Compound  Space group  System  Functional  Result  measured
KNa2TlBrCl3  Pm  +3% biaxial strain in the (001) plane  r2SCAN meta-GGA  softest optical mode frequency at q = 0 (negative if unstable) 46.55 cm-1  -
trigonal ordered In0.5Ga0.5As0.75Sb0.25  #156  -  SG4  softest optical mode frequency at q = 0 (negative if unstable) 27.39 cm-1  -
inverse Heusler Mn2FeGa  #216  ε_biax = -3% in the (001) plane  PET-OMat-S (machine-learned potential)  softest optical mode frequency at q = 0 (negative if unstable) 182.6 cm-1  -
15R-ZnS  R3m  -4.5% uniaxial strain along [1-100]  DFT (PBEsol)  softest optical mode frequency at q = 0 (negative if unstable) 45.92 cm-1; average electronic part of the relative permittivity 6.083; isotropically averaged refractive index n(λ → ∞) 2.466  unstrained ZnS (F-43m): refractive index = 2.34 (at 671 nm); unstrained ZnS (phase not stated): electronic permittivity = 5.07 (300 K)
Sn3SeS5  P3m1  -  HSE06+D3(BJ)  softest optical mode frequency at q = 0 (negative if unstable) 26.49 cm-1  -
NaTlCdSe2  C2/m  on the lattice of NaTlCdTe2  DFT (PBEsol)  softest optical mode frequency at q = 0 (negative if unstable) 22.29 cm-1  -
tetragonal MgTi2Rh3  #123  -  HSE06 hybrid DFT  softest optical mode frequency at q = 0 (negative if unstable) 101.1 cm-1  -
monoclinic ordered LiAlSe1.5Te0.5  #5  -  PET-MAD-S 1.6 (machine-learned potential)  softest optical mode frequency at q = 0 (negative if unstable) 69.48 cm-1  -